Simulation summary

Formula  Symmetry  Theory  R2SCAN gap without the coupling [eV]  experiment
rubidium platinum carbide Rb2PtC2  P-3m1, trigonal  DFT (r2SCAN)  1.24  -
La2CuSbS5  Ima2, orthorhombic  DFT (r2SCAN)  1.76  band gap = 2.06 eV